Simulation summary

Compound; observed; Theory; Orientation-averaged shear modulus G [GPa]; Isotropic Young's modulus [GPa]; ν (polycrystalline); Elastic stiffness constant C11 [GPa]; Elastic stiffness constant C12 [GPa]; Elastic stiffness constant C13 [GPa]
312 MAX phase Ti3GeC2; shear modulus = 142 GPa, Young's modulus = 340 GPa, Poisson's ratio = 0.19; optB86b-vdW; 134; 324; 0.207; 366; 96.1; 99.3
cubic perovskite ETO; Young's modulus = 280 GPa (from the resonant ultrasound elastic moduli of Li et al.), C11 = 307.2 GPa (cubic perovskite, single crystal, 288 K, resonant ultrasound spectroscopy), C12 = 107.1 GPa (at 288 K, by resonant ultrasound spectroscopy, on a single crystal); HSEsol; 128; 319; 0.246; 390; 119; 119